With PBE, we obtain for tetragonal Ti₂MnCo (space group P4/mmm) a V/N of 13 Å3/atom. Calculations on CdZnO2 (space group P3m1) (+1.5% uniaxial strain along [0001]) with PBEsol yield a V/N of 14 Å3/atom. With rev-vdW-DF2, we obtain for trigonal ordered W₀.₅Mo₀.₅Se₀.₅Te₁.₅ (space group P3m1) (biaxially strained by -1.6% in the (0001) plane) a V/N of 24 Å3/atom. Calculations on trigonal B₃N₂P (space group P3m1) with r2SCAN yield a V/N of 8 Å3/atom. Calculations on α-Zr (space group P6₃/mmc) with PBE yield a V/N of 24 Å3/atom. Experiment gives it a volume of 23.28 Å³/atom (diffraction). Calculations on Ga5Cl9 (space group R-3c) (at 6 GPa) with PET-OMat-S (machine-learned potential) yield a V/N of 21 Å3/atom. Calculations on AgO (space group R3m) with PBEsol yield a V/N of 15 Å3/atom. In the lab, AgO (C2/c) shows a volume of 13.33 Å³/atom (diffraction). With r2SCAN, we obtain for Ti4Pt3NiGe4 (space group R3m) a V/N of 17 Å3/atom. Calculations on In4PAs3 (space group P-43m) (+0.8% uniaxial strain along [111]) with GFN1-xTB (tight binding) yield a V/N of 28 Å3/atom. With revPBE, we obtain for rhombohedral VNi₄Si₁₀ (space group R3̄m) a V/N of 14 Å3/atom. With PBE+D3(BJ), we obtain for monoclinic ordered W₀.₇₅Mo₀.₂₅Se₀.₅Te₁.₅ (space group Pm) (biaxially strained by +1% in the (001) plane) a V/N of 24 Å3/atom. Calculations on rhombohedral Sb₂Se₂Te (space group R3̄m) with rVV10 yield a V/N of 30 Å3/atom. When Sb2Se2Te (R3m) is measured, the volume is 28.79 Å³/atom (diffraction). Calculations on monoclinic ordered Mg₀.₂₅Zn₀.₇₅O (space group Pm) (P = 6 GPa) with rigid-ion Morse (force field) yield a V/N of 11 Å3/atom. Calculations on B33 CuZr (biaxially strained by -3% in the (100) plane) with PET-OMat-S (machine-learned potential) yield a V/N of 17 Å3/atom. Calculations on Ge3Sn2Se2Te3 (space group I4mm) (at 2 GPa) with PBE yield a V/N of 27 Å3/atom. With PBE+D3(BJ), we obtain for rhombohedral V₂Mo₂O₁₁ (space group R3̄m) (uniaxial strain ε = -0.5% along [0001]) a V/N of 14 Å3/atom.